* tetragonal SiGe5 in P-4m2: PET-OMAD-S (machine-learned potential) mean lattice thermal conductivity at 300 K 28.94 W/(m K), lattice thermal conductivity across the c axis at 300 K 33.40 W/(m K), lattice thermal conductivity along the c axis at 300 K 20.02 W/(m K), mean lattice thermal conductivity at 300 K with a single isotope of each element 31.79 W/(m K)
* Mg2ZnO3 in P3m1: r2SCAN meta-GGA mean lattice thermal conductivity at 300 K 35.01 W/(m K), lattice thermal conductivity across the c axis at 300 K 43.88 W/(m K), lattice thermal conductivity along the c axis at 300 K 17.26 W/(m K), mean lattice thermal conductivity at 300 K with a single isotope of each element 37.81 W/(m K)
* orthorhombic ordered Sn0.5Si0.5O2 in Cmmm, under +4.5% shear between [001] and [010]: PET-OMat-S (machine-learned potential) mean lattice thermal conductivity at 300 K 19.09 W/(m K), mean lattice thermal conductivity at 300 K with a single isotope of each element 19.70 W/(m K)
* CdSiP2 in I-42d: PET-OMAD-S (machine-learned potential) mean lattice thermal conductivity at 300 K 10.71 W/(m K), lattice thermal conductivity across the c axis at 300 K 10.99 W/(m K), lattice thermal conductivity along the c axis at 300 K 10.17 W/(m K), mean lattice thermal conductivity at 300 K with a single isotope of each element 11.02 W/(m K) [measured: thermal conductivity 13.6 W/(m K) (295 K), thermal conductivity 13.6 W/(m K) (chalcopyrite, single crystal)]
* CaAl2Si2-type BaCd2As2 in P-3m1: DFT (PBEsol) (remark: doubtful: two programs disagree under PBEsol) mean lattice thermal conductivity at 300 K 3.583 W/(m K), lattice thermal conductivity along the c axis at 300 K 2.726 W/(m K), mean lattice thermal conductivity at 300 K with a single isotope of each element 3.617 W/(m K) [measured: thermal conductivity 2.83 W/(m K) (polycrystal, 295 K, laser flash)]
* trigonal Li2BaS2 in P-3m1: PET-OMat-S+D3(BJ) (machine-learned potential) mean lattice thermal conductivity at 300 K 4.056 W/(m K), lattice thermal conductivity across the c axis at 300 K 3.528 W/(m K), lattice thermal conductivity along the c axis at 300 K 5.113 W/(m K), mean lattice thermal conductivity at 300 K with a single isotope of each element 4.091 W/(m K)
* cubic Hf3SiO8 in P-43m: PET-OMAD-S+D3(BJ) (machine-learned potential) mean lattice thermal conductivity at 300 K 7.939 W/(m K), mean lattice thermal conductivity at 300 K with a single isotope of each element 7.970 W/(m K)
* monoclinic HfO2 in P21/c, -2% biaxial strain in the (010) plane: PET-OMat-S (machine-learned potential) mean lattice thermal conductivity at 300 K 12.51 W/(m K), mean lattice thermal conductivity at 300 K with a single isotope of each element 12.56 W/(m K) [measured: unstrained HfO2 (monoclinic, P21/c): thermal conductivity 1.14 W/(m K)]
* rhombohedral lead hafnate (PbHfO3) in R-3: PET-OMat-S (machine-learned potential) mean lattice thermal conductivity at 300 K 6.630 W/(m K), lattice thermal conductivity across the c axis at 300 K 9.185 W/(m K), lattice thermal conductivity along the c axis at 300 K 1.521 W/(m K), mean lattice thermal conductivity at 300 K with a single isotope of each element 6.643 W/(m K)
* trigonal ordered In0.5Al0.5N in P3m1, under uniaxial strain of +1.6% in the [1-100] direction: PET-MAD-S 1.6 (machine-learned potential) mean lattice thermal conductivity at 300 K 87.75 W/(m K), lattice thermal conductivity across the c axis at 300 K 94.77 W/(m K), lattice thermal conductivity along the c axis at 300 K 73.71 W/(m K), mean lattice thermal conductivity at 300 K with a single isotope of each element 88.79 W/(m K)
* orthorhombic MgZn2O3 in Pmn21: PET-MAD-S 1.6 (machine-learned potential) mean lattice thermal conductivity at 300 K 28.25 W/(m K), mean lattice thermal conductivity at 300 K with a single isotope of each element 30.35 W/(m K)
* rhombohedral ordered In0.5Ga0.5As0.5Sb0.5 in R3m: r2SCAN meta-GGA (remark: doubtful: two programs disagree under PBEsol; metallic, and in good metals electrons carry most of the heat; the lattice part leaves out scattering by electrons, so may be too high) mean lattice thermal conductivity at 300 K 10.28 W/(m K), lattice thermal conductivity across the c axis at 300 K 10.51 W/(m K), lattice thermal conductivity along the c axis at 300 K 9.817 W/(m K), mean lattice thermal conductivity at 300 K with a single isotope of each element 10.35 W/(m K)